First-principles data

Zn3(BO3)(PO4) (Pna21) by DD-r²SCANH with spin-orbit coupling → theoretical band gap 6.9 eV
rhombohedral Sc2Cu5Ga3 (No. 166) by r2SCAN → theoretical band gap 0.0 eV
CsIn2Br3 (Cmcm) by HSE06 → theoretical band gap 2.4 eV
Sc5Rh2 (P63/mmc) by r2SCAN → theoretical band gap 0.0 eV
tetragonal MgGeAs2 (No. 122) by evGW0 → theoretical band gap 1.8 eV
Cd2Mn3O8 (C2/m) by HSE06 → theoretical band gap 3.1 eV
rhombohedral MgAl2Se4 (No. 166) by DD-RSH-CAM with spin-orbit coupling → theoretical band gap 2.7 eV
N-phase NaNbO3 by DD-r²SCANH with spin-orbit coupling → theoretical band gap 5.0 eV; vs measured: NaNbO3 (perovskite, Pbcm): band gap 3.3 eV
tetragonal NbIn (No. 139) by r²SCAN+rVV10 → theoretical band gap 0.0 eV
orthorhombic NaV3O7 (No. 62) by r²SCANh → theoretical band gap 1.7 eV
perovskite PrVO3 by r²SCAN+rVV10 (remark: 4f levels left out) → theoretical band gap 0.5 eV
monoclinic AuPO4 (No. 15) by HSE06 → theoretical band gap 3.5 eV
rhombohedral Rb4CaBr6 (No. 167) by HSE06 → theoretical band gap 5.5 eV
C3O6N8 (P21212) by HSE06 → theoretical band gap 3.9 eV
fergusonite LaNbO4 (C2/c) by HSE06 → theoretical band gap 5.4 eV; vs measured: optical gap 4.35 eV (from a fit that allows for excitons, at an unstated temperature, by diffuse reflectance, on a powder)
monoclinic CsAsBr4 (No. 14) by HSE06 → theoretical band gap 3.6 eV
monoclinic SrZrSiO5 (No. 15) by HSE06 → theoretical band gap 6.1 eV
tetragonal K4SCl2 (No. 141) by DD-r²SCANH → theoretical band gap 5.2 eV
Ag3BiSe3 (R3c) by HSE06 → theoretical band gap 1.3 eV
orthorhombic CuPtAsS2 (No. 36) by r²SCANh → theoretical band gap 0.4 eV
triclinic Lu12Ta3MoO28 (No. 1) by HSE06 → theoretical band gap 2.2 eV
cubic In27AsP26 (No. 216) by r²SCAN+rVV10 → theoretical band gap 1.0 eV
tetragonal Mn6GeSi (No. 123) by r2SCAN → theoretical band gap 0.0 eV
tetragonal Ca2CdZn2Se5 (No. 119) by r²SCAN+rVV10 → theoretical band gap 1.8 eV
Hg3ZnSe4 (I-42m) by r²SCANh → theoretical band gap 0.3 eV
alpha-Bi2Te3 by r²SCANh → theoretical band gap 1.3 eV; vs measured: band gap 0.13 eV (rhombohedral tetradymite, earlier experiments)
Ge4SeS3 (P-1) by HSE06 → theoretical band gap 1.6 eV
monoclinic Ag2Hg2Te3O12 (No. 14) by HSE06 → theoretical band gap 1.9 eV
orthorhombic Ca3Zr2O7 (No. 63) by r2SCAN → theoretical band gap 4.1 eV
tetragonal CdAs4 (No. 92) by HSE06 → theoretical band gap 0.9 eV
rhombohedral AgTaO3 (No. 167) by evGW0 → theoretical band gap 4.0 eV
tetragonal Ga4SnAs2Te (No. 121) by HSE06 → theoretical band gap 0.6 eV